compound & symmetry & experimental value & functional & result \\
\hline
TcKO$_{4}$ & P2$_{1}$/c, no. 14 & TcKO4 (I41/a): formation enthalpy = -1035.1 kJ/mol, or -1.788 eV/atom (298 K) & r²SCAN+rVV10 & formation energy -1.83 eV per atom \\
TiLa$_{2}$N$_{3}$ & C2/c, no. 15 & - & r²SCAN+DMFT at 600 K, paramagnetic & mass enhancement by DMFT 1.02; electronic heat capacity coefficient γ by DMFT, per formula unit 4.2 mJ/(mol K²); instantaneous local moment by DMFT 1.344 μB; lasting local moment by DMFT 0.03 μB; paramagnet's gap by DMFT 0.0 eV \\
Cu6MgO8 & Fm-3m & - & r²SCAN & bulk modulus 148 GPa \\
CrAgSe$_{2}$ & R3m, no. 160 & band gap = 0.5 eV (ordered layered phase, single crystal, optical conductivity from reflectivity) & HSE06 & calculated band gap 1.25 eV \\
ZrYN$_{2}$ & R$\bar{3}$m, no. 166 & - & r²SCAN & volume 13.2 Å³ per atom \\
PbZr$_{2}$C MAX phase & - & - & r²SCAN & formation energy -0.79 eV per atom \\
Y$_{2}$BaO$_{2}$ & I4/mmm, no. 139 & - & r²SCAN & magnetic moment 0.00 μB per atom \\
Ruddlesden–Popper Sr3Ti2O7 & I4/mmm & volume = 12.92 Å³/atom (diffraction) & r²SCAN+rVV10 & volume 12.8 Å³ per atom \\